First-principles data

crystal, space group, case, method, remark, result, observed
LuCoBN, "P4/nmm, #129", -, HSE06, without LO-TO splitting, top zone-centre optical mode 934 cm^-1, -
Y2Fe2CSi2, C2/m, at 3 GPa, PBEsol, without LO-TO splitting, top zone-centre optical mode 892 cm^-1, -
Sc2AsS, P63/mmc, -, PET-OMat-S (machine-learned potential), -, E_form -1.61 eV per atom, -
HgAl2SeTe3, P1, -, PET-OMat-S (machine-learned potential), -, E_form -0.46 eV per atom, -
NbRu3Si4, "R3, #146", -, PBEsol, -, C33 410.9 GPa; C44 81.34 GPa; ν_VRH 0.302; longitudinal wave velocity of the polycrystalline aggregate 6.750 km s⁻¹; isotropic aggregate VS 3.596 km s⁻¹; elastic-constant Debye temperature TD 502.2 K, -
cubic double perovskite strontium aluminum niobate, -, "+2% biaxial strain in (001), no Poisson relaxation", r²SCAN, -, strain energy Es 11.46 meV/atom; mean in-plane stress σ∥ (positive = tensile) 7.754 GPa, -
SiGe5P6, "Cm, #8", -, rVV10, -, electronic DOS in a window of about ±0.4 eV centered on the Fermi energy 0.079 states/eV per atom, -
Mg4CdSe5, R3m, -, TM, -, theoretical Eg 1.95 eV, -
TiHfCN, "I-4m2, #119", -, HISS, -, electronic DOS in a window of about ±0.2 eV centered on the Fermi energy 0.208 states/eV per atom, -
calcium titanate, "R-3, #148", lattice parameters set to CaZrO3 values, HSE06, -, theoretical smallest direct gap 5.106 eV, "unstrained CaTiO3 (orthorhombic perovskite, Pnma): smallest direct gap 3.5 eV (Gamma-Gamma, approximate)"
CdIn5, "P4/mmm, #123", -, PBEsol, -, lowest zone-center optical phonon frequency (negative if imaginary) 26.28 cm^-1, -
CdHg3STe3, "Amm2, #38", "+1.6% biaxial strain in (001), no Poisson relaxation", r²SCAN, -, strain energy Es 4.637 meV/atom; mean in-plane stress σ∥ (positive = tensile) 1.359 GPa, -
BeZnCd4Se6, "Cm, #8", -, MS0, -, mean atomic volume 25.5 A^3/atom, -
Ti3Co2Cu, "P4/mmm, #123", -, PET-OMat-S (machine-learned potential), -, E_form -0.28 eV per atom, -
Hf3Zn2In, P4/mmm, -, HSE06, -, theoretical Eg 0.00 eV, -
Cs3TaSe2Po2, Fmm2, -, PBEsol, -, lowest zone-center optical phonon frequency (negative if imaginary) 25.88 cm^-1, -
NbFe4, "I4/mmm, #139", -, PBEsol, -, E_form 0.01 eV per atom, -
NaSr2LaSe4, P2/m, -, LDA, -, theoretical smallest direct gap 1.310 eV, -
BeLiVO4, "I-4, #82", -, r²SCAN, without LO-TO splitting, top zone-centre optical mode 890 cm^-1, -
palmierite-type Ba3Nb2O8, -, biaxially strained by -1% in the (10-10) plane, MS1, -, theoretical Eg 5.29 eV, -
ZrNbMoCu, F-43m, -, SCAN, -, electronic DOS in a window of about ±0.2 eV centered on the Fermi energy 0.831 states/eV per atom; avg. Fermi velocity vF 3.963 10⁵ m/s, -
SnPtGe, "F-43m, #216", lattice parameters set to SnCoGe values, AM05, -, electronic DOS in a window of about ±0.2 eV centered on the Fermi energy 0.370 states/eV per atom; avg. Fermi velocity vF 6.908 10⁵ m/s, -
Mn2Co3Tl, "Cmmm, #65", -, r²SCAN, -, theoretical Eg 0.00 eV, -
MgB2C2, "Pnnm, #58", P = 20 GPa, PBEsol, -, "lowest zone-center optical phonon frequency (negative if imaginary) 186.1 cm^-1; orientation-averaged phonon thermal conductivity at 300 K 68.70 W/(m K); isotopically pure lattice thermal conductivity κ_pure at 300 K, averaged over x, y and z 78.31 W/(m K)", -
Na2SnGeCl6, "R3, #146", uniaxial [1-100] strain of -1.5%, r²SCAN, -, lowest zone-center optical phonon frequency (negative if imaginary) 41.40 cm^-1; mean high-frequency relative permittivity 2.832; long-wavelength index of refraction (isotropic average) 1.683, -
carbon disulfide, "R-3c, #167", -, HSE06+D3(BJ), without LO-TO splitting, top zone-centre optical mode 1595 cm^-1, CS2 (Cmce): highest zone-centre phonon 1530 cm⁻¹ (ATR infrared)
Pt2Co5NiGe4, "Fmm2, #42", -, r²SCAN, doubtful, E_form -0.09 eV per atom, -
Rb2CsTcO4, I-4, -, HSE06, -, E_form -1.56 eV per atom, -
In2AlSb3, "P3m1, #156", lattice parameters set to In2GaSb3 values, r²SCAN, without LO-TO splitting, top zone-centre optical mode 317 cm^-1, -
KSrRhH6, "F-43m, #216", "+3% biaxial strain in (110), no Poisson relaxation", HLE16, -, theoretical Eg 3.73 eV, -
Mg2FeH6, Fm-3m, -, vdW-DF, -, average electron effective mass 0.91 mₑ, -
TaNbBi2, Pmm2, +2% biaxial strain in the (010) plane, r²SCAN, -, cell parameter a 3.893 Å; cell parameter along the b axis 3.723 Å; unit-cell edge length c 12.84 Å; crystal density 12.35 g cm⁻³; mean nearest-neighbour distance 2.881 Å; distance from niobium to the closest atom in its first coordination shell 2.881 Å, -